Q: What does r2SCAN+U give for Mn2Cr5O12 (Cc)?
A: The volume is 9.9 Å³ per atom.

Task: estimate the r2SCAN+rVV10 result for monoclinic ordered SrSe0.25S0.75 (C2/m).
Answer: volume 28.0 Å³ per atom

Task: estimate the r2SCAN+U result for orthorhombic NaFeF4 (Cmmm).
Answer: volume 12.8 Å³ per atom
In experiments on NaFeF4 (P21/c), the volume is 12.99 Å³/atom (diffraction).

Task: estimate the DFT (PBE) result for hexagonal TaB2 (P63/mmc).
Answer: volume 9.8 Å³ per atom
In the lab, TaB2 (P6/mmm) shows a volume of 8.93 Å³/atom (diffraction).

Task: estimate the r2SCAN+U result for cubic CsNaCrF6 (F-43m).
Answer: volume 17.0 Å³ per atom

Q: What does r2SCAN+rVV10 give for tetragonal GaVO4 (I41md)?
A: The volume is 9.8 Å³ per atom.

Q: What does r2SCAN+rVV10 give for triclinic CsSnCl5 (P-1)?
A: The volume is 28.9 Å³ per atom.

Q: What does r2SCAN+rVV10 give for YCuCdTe3 (R3m)?
A: The volume is 30.0 Å³ per atom.

Q: What does DFT (PBE) give for rhombohedral CeNbCo7 (R-3m)?
A: The volume is 13.3 Å³ per atom.

Task: estimate the r2SCAN+U result for trigonal CsVMo2O8 (P-3m1).
Answer: volume 19.0 Å³ per atom
Experiment gives CsVMo2O8 (P-3m1) a volume of 18.45 Å³/atom (diffraction).

Task: estimate the r2SCANh result for Lu2MgO4 (Fd-3m).
Answer: volume 13.5 Å³ per atom

Q: What does r2SCAN+rVV10 give for antiperovskite Ca3BiN?
A: The volume is 23.1 Å³ per atom.
In experiments on it, the volume is 23.36 Å³/atom (diffraction).

Task: estimate the DFT (PBE) result for Cr2RhPt (P4/mmm).
Answer: volume 13.7 Å³ per atom

Task: estimate the r2SCAN+rVV10 result for monoclinic ordered MnSe0.4S0.6 (C2).
Answer: volume 22.3 Å³ per atom

Task: estimate the DFT (r2SCAN) result for orthorhombic Rb4(O2)3 (Fdd2).
Answer: volume 20.0 Å³ per atom
Experiment gives Rb4(O2)3 (I-43d) a volume of 20.03 Å³/atom (diffraction).

Task: estimate the r2SCAN+rVV10 result for LuZnPS (P63mc).
Answer: volume 20.4 Å³ per atom

Task: estimate the DFT (r2SCAN) result for tetragonal Hf3Al2 (P42/mnm).
Answer: volume 19.6 Å³ per atom

Task: estimate the DFT (r2SCAN) result for KBaSb (P63/mmc).
Answer: volume 39.1 Å³ per atom

Task: estimate the DFT (PBE) result for tetragonal Cs5Tl4I9 (I4/mmm).
Answer: volume 84.0 Å³ per atom

Q: What does DFT (r2SCAN) give for monoclinic Ac2CuTcO6 (P21/c)?
A: The volume is 13.1 Å³ per atom.

Task: estimate the r2SCAN+rVV10 result for trigonal RbLuTe2 (P-3m1).
Answer: volume 35.8 Å³ per atom

Task: estimate the DFT (r2SCAN) result for monoclinic BaLa2S4 (Cc).
Answer: volume 25.7 Å³ per atom

Q: What does DFT (PBE) give for CrCl3 (R-3c)?
A: The volume is 21.1 Å³ per atom.
In experiments on CrCl3 (P3212), the volume is 22.60 Å³/atom (diffraction).

Q: What does hybrid DFT (HSE06) give for monoclinic ordered Ba0.5Sr0.5BiO3 (Cm)?
A: The volume is 16.0 Å³ per atom.

Task: estimate the r2SCAN+U result for Fe3TcO6 (P1).
Answer: volume 10.5 Å³ per atom

Q: What does r2SCAN+rVV10 give for monoclinic Tl2Cd3(CN2)4 (C2/m)?
A: The volume is 15.3 Å³ per atom.

Task: estimate the r2SCAN+D4 result for cubic AsH3 (P213).
Answer: volume 15.2 Å³ per atom

Task: estimate the DFT (r2SCAN) result for monoclinic NaYHg2S4 (C2/m).
Answer: volume 24.8 Å³ per atom

Task: estimate the DFT (r2SCAN) result for rhombohedral NaTlSe2 (R-3m).
Answer: volume 25.4 Å³ per atom

Q: What does r2SCAN+rVV10 give for cubic K2HgI4 (Fd-3m)?
A: The volume is 44.6 Å³ per atom.
In the lab, K2HgI4 (P31c) shows a volume of 63.02 Å³/atom (diffraction).

Q: What does DFT (PBE) give for monoclinic Be2MnF6 (C2)?
A: The volume is 17.4 Å³ per atom.

Task: estimate the r2SCAN+rVV10 result for monoclinic K2HgBr4 (P21).
Answer: volume 33.9 Å³ per atom